Ni<sub>3</sub>Ir<sub>7</sub> in C2/m, #12, +0.75% biaxial strain in the (001) plane | SevenNet-0 (machine-learned potential) | volume: 13.6 Å³/atom
Ag<sub>5</sub>SbS<sub>4</sub> in C2/m, #12, -1% uniaxial strain along [100] | MACE-MPA-0 (machine-learned potential) | volume: 20.7 Å³/atom; vs observed: unstrained Ag5SbS4 (Cmc21): volume 21.06 Å³/atom (diffraction)
D022 Pd<sub>3</sub>V | MACE-MPA-0 (machine-learned potential) (remark: not the ground state) | volume: 14.8 Å³/atom; vs observed: volume 14.34 Å³/atom (diffraction)
LiEuTeF in P4/nmm, #129 | HSE | volume: 22.0 Å³/atom
In<sub>2</sub>Ni<sub>2</sub>Mg<sub>3</sub> in R-3m, #166 | HSE | volume: 17.6 Å³/atom
Ir<sub>6</sub>WTa in P-6m2, #187, -1% biaxial strain in the (0001) plane | GGA-PBEsol | volume: 14.3 Å³/atom
Zr<sub>3</sub>Pb<sub>4</sub>O<sub>10</sub> in I4/mmm, #139 | HSE | volume: 14.8 Å³/atom
ordered Mo<sub>0.5</sub>W<sub>0.5</sub>O<sub>3</sub> in P4mm, #99 | GGA-PBEsol | volume: 13.9 Å³/atom
Al<sub>3</sub>Co<sub>4</sub>Ti in I4/mmm, #139 | SevenNet-l3i5 (machine-learned potential) | volume: 12.0 Å³/atom
W3CrMn8 in P3m1 | MACE-MPA-0 (machine-learned potential) | volume: 12.4 Å³/atom
CrV<sub>2</sub>TiC<sub>4</sub> in R3m, #160 | GGA-PBEsol | volume: 8.8 Å³/atom
iron tetraboride in Pnnm, #58, +3% uniaxial strain along [010] | r²SCAN | volume: 7.2 Å³/atom; vs observed: unstrained FeB4 (Pnnm): volume 7.28 Å³/atom (diffraction)
Sn<sub>4</sub>Si<sub>7</sub>C in P3m1, #156 | PET-MAD-S 1.6 (machine-learned potential) | volume: 23.2 Å³/atom
In<sub>5</sub>ScB<sub>2</sub>N<sub>8</sub> in P3m1, #156 | HSE | volume: 13.1 Å³/atom
ZrNbW4Cr2N4 in I4mm, +2.4% uniaxial strain along [001] | GGA-PBEsol | volume: 11.7 Å³/atom
SnBa<sub>2</sub>OS<sub>3</sub> in Immm, #71 | SevenNet-0+D3(BJ) (machine-learned potential) | volume: 24.2 Å³/atom
PdRbCsC<sub>2</sub> in P3m1, #156 | PET-OMat-S (machine-learned potential) | volume: 29.0 Å³/atom
C<sub>8</sub>H<sub>26</sub>Al<sub>2</sub>N<sub>4</sub> in P-1, #2 | r2SCAN+D3(BJ)-ATM | volume: 8.3 Å³/atom
Sr6AgIn in I4/mmm | r²SCAN | volume: 43.7 Å³/atom
Mo3Te4 in R-3, -1% uniaxial strain along [0001] | GGA-PBEsol | volume: 24.7 Å³/atom; vs observed: unstrained Mo3Te4 (R-3): volume 24.94 Å³/atom (293 K, diffraction)
CsAs<sub>4</sub>N<sub>3</sub>O<sub>6</sub> in P6/mmm, #191 | LDA | volume: 16.6 Å³/atom
Co<sub>5</sub>InS<sub>8</sub> in C2/m, #12 | MACE-MPA-0 (machine-learned potential) | volume: 15.7 Å³/atom
In2AsSb in Cm | r²SCAN | volume: 31.8 Å³/atom
NbRu2Ni in P4/mmm, -1.2% biaxial strain in the (100) plane | GGA-PBEsol | volume: 13.3 Å³/atom